[DD-r2SCANH] monoclinic C₁₂H₁₂O₄ in C2/m, No. 12, under 1.5 GPa: theoretical band gap = 7.73 eV
[DD-RSH-CAM] rock salt gallium mononitride: theoretical band gap = 2.45 eV; vs observed: GaN (P63mc): band gap 3.39 eV (bulk)
[DFT (r2SCAN)] rhombohedral thallium tin selenide Tl₄SnSe₈ in R3m, No. 160, under uniaxial strain of -1.5% in the [0001] direction: theoretical band gap = 0.00 eV
[r2SCAN-L] tetragonal Ba₂P₂O₅ in P4/mmm, No. 123: theoretical band gap = 0.00 eV
[SCAN] orthorhombic K₂Cu₂STe in Amm2, No. 38, lattice fixed to that of Rb₂Cu₂STe: theoretical band gap = 1.57 eV
[rVV10] C4H4I2HgN2 in C2/c: theoretical band gap = 1.39 eV
[v2-sregTM] tetragonal RuNiAl₂ intermetallic in P4/mmm, No. 123, (100) in-plane biaxial strain of +1%: theoretical band gap = 0.00 eV
[hybrid DFT (HSE06)] ZrTiWTe6 in P312: theoretical band gap = 0.00 eV
[DFT-LDA] C10H15N3S8 in P1: theoretical band gap = 1.45 eV
[hybrid DFT (HSE06)] trigonal Nb₄W₃Mo₂ intermetallic in P3̄m1, No. 164: theoretical band gap = 0.00 eV
[hybrid DFT (HSE06)] monoclinic ordered Ti₀.₅Zr₀.₅O₂ in C2/m, No. 12: theoretical band gap = 4.71 eV; vs observed: Ti0.5Zr0.5O2 (alloy, Pbcn): band gap 3.65 eV (diffuse reflectance at room temperature)
[hybrid DFT (HSE06)] rhombohedral hafnium titanium nickel silicide HfTiNi₂Si₂ in R3m, No. 160, (0001) in-plane biaxial strain of -1.5%: theoretical band gap = 0.92 eV
[DFT (PBEsol)] NbW5Mo in Fmm2, +2.25% biaxial strain in the (001) plane: theoretical band gap = 0.00 eV
[hybrid DFT (HSE06)] rhombohedral sodium cadmium arsenide Na₄CdAs₂ in R3̄m, No. 166: theoretical band gap = 1.04 eV
[hybrid DFT (HSE06)] monoclinic lithium lanthanum tantalum oxide LiLa₂TaO₆ in P2₁/c, No. 14, under 3 GPa: theoretical band gap = 5.66 eV
[DD-RSH-CAM] scheelite-type lutetium vanadate, (001) in-plane biaxial strain of +0.8%: theoretical band gap = 5.52 eV; vs observed: unstrained LuVO4 (I41/amd): band gap 3.79 eV (normal-incidence reflectance maximum)
[hybrid DFT (HSE06)] stannite copper cadmium germanium selenide, [110] axis strained by +2.4%, remaining dimensions unchanged: theoretical band gap = 0.77 eV; vs observed: unstrained Cu2CdGeSe4 (stannite, I-42m): band gap 1.29 eV (300 K, indirect)
[r2SCAN0] triclinic C₅H₁₃N₃O₃ in P1̄, No. 2, (001) in-plane biaxial strain of -1%: theoretical band gap = 6.79 eV
[DFT (PBEsol)] SrRhH6 in R-3m: theoretical band gap = 0.00 eV
[HSE06+D3(BJ)] triclinic C₂₆H₁₀N₄ in P1̄, No. 2, under 8 GPa (remark: doubtful: differences from other cells or methods may come from unequal k-meshes, smearings or other settings): theoretical band gap = 0.76 eV
[PBEsol+SOC] tetragonal europium strontium titanium oxide EuSrTi₂O₆ in I4̄2m, No. 121, (001) in-plane biaxial strain of -1.5%: theoretical band gap = 0.00 eV
[hybrid DFT (HSE06)] KCaSbCl6 in P312: theoretical band gap = 4.46 eV
[B1WC] orthorhombic Ga₂AlN₂P in Imm2, No. 44, +1% biaxial strain parallel to (010), zero out-of-plane strain: theoretical band gap = 1.10 eV
[hybrid DFT (HSE06)] low quartz (silicon(IV) oxide), applied [0001]–[112̄0] shear of +1.5%: theoretical band gap = 7.67 eV; vs observed: unstrained SiO2 (quartz, P3121): band gap 9.0 eV (approximate)